Calculated properties

1. monoclinic Ti2N2ICl [No. 11]: rev-vdW-DF2 volume 19.2 Å³ per atom
2. tetragonal Al2MgS4 [No. 82]: hybrid DFT (HSE06) volume 22.4 Å³ per atom [expt.: Al2MgS4 (Pnma): volume = 19.10 Å³/atom (diffraction)]
3. orthorhombic SnGaRbTe4 [No. 23]: r2SCAN+rVV10 volume 38.6 Å³ per atom
4. tetragonal CdEr2Ge2 [No. 127]: DFT (r2SCAN) volume 21.6 Å³ per atom
5. monoclinic MoAlNaO5 [No. 15]: DFT (PBE) volume 13.0 Å³ per atom
6. LiSrVO4 [I-4]: r2SCAN+rVV10 volume 13.5 Å³ per atom
7. rhombohedral LuTlTe2 [No. 166]: DFT (r2SCAN) volume 33.8 Å³ per atom
8. monoclinic MoGdO4Cl [No. 12]: DFT (PBE) volume 18.3 Å³ per atom
9. orthorhombic CaO·H2O [No. 59]: DFT (PBE) volume 10.0 Å³ per atom [expt.: CaH2O2 (P-3m1): volume = 10.96 Å³/atom (diffraction)]
10. orthorhombic NiCsO2 [No. 63]: DFT (r2SCAN) volume 21.1 Å³ per atom
11. orthorhombic Zn2Cs4TeS3 [No. 26]: HSEsol volume 33.5 Å³ per atom
12. C54 TiGe2: DFT (PBE) volume 16.2 Å³ per atom [expt.: volume = 15.97 Å³/atom (diffraction)]
13. triclinic Re3S3ICl2 [No. 2]: DFT (PBE) volume 30.8 Å³ per atom
14. NaLi2B2O4F [Ibam]: DFT (r2SCAN) volume 10.0 Å³ per atom
15. MnB4O5N2 [Imm2]: DFT (r2SCAN) volume 7.7 Å³ per atom
16. hexagonal Fe3Th7 [No. 186]: DFT (r2SCAN) volume 25.3 Å³ per atom
17. tetragonal InAgF4 [No. 141]: DFT (r2SCAN) volume 13.1 Å³ per atom
18. rhombohedral Be2YKF8 [No. 155]: hybrid DFT (HSE06) volume 14.9 Å³ per atom
19. trigonal Os2Si3 [No. 164]: DFT (r2SCAN) volume 14.4 Å³ per atom [expt.: Os2Si3 (P-4c2): volume = 13.75 Å³/atom (diffraction)]
20. orthorhombic ReB [No. 51]: DFT (PBE) volume 10.8 Å³ per atom
21. orthorhombic AlCuTi2B5 [No. 63], spin polarization neglected: DFT (r2SCAN) volume 9.1 Å³ per atom
22. SmNiAs [P63/mmc]: DFT (PBE) volume 19.2 Å³ per atom
23. LiAsO3 [P-31m]: r2SCANh volume 9.8 Å³ per atom [expt.: LiAsO3 (R-3): volume = 9.48 Å³/atom (diffraction)]
24. half-Heusler BeLiAs: hybrid DFT (HSE06) volume 14.2 Å³ per atom [expt.: BeLiAs (P4/nmm): volume = 14.57 Å³/atom (diffraction)]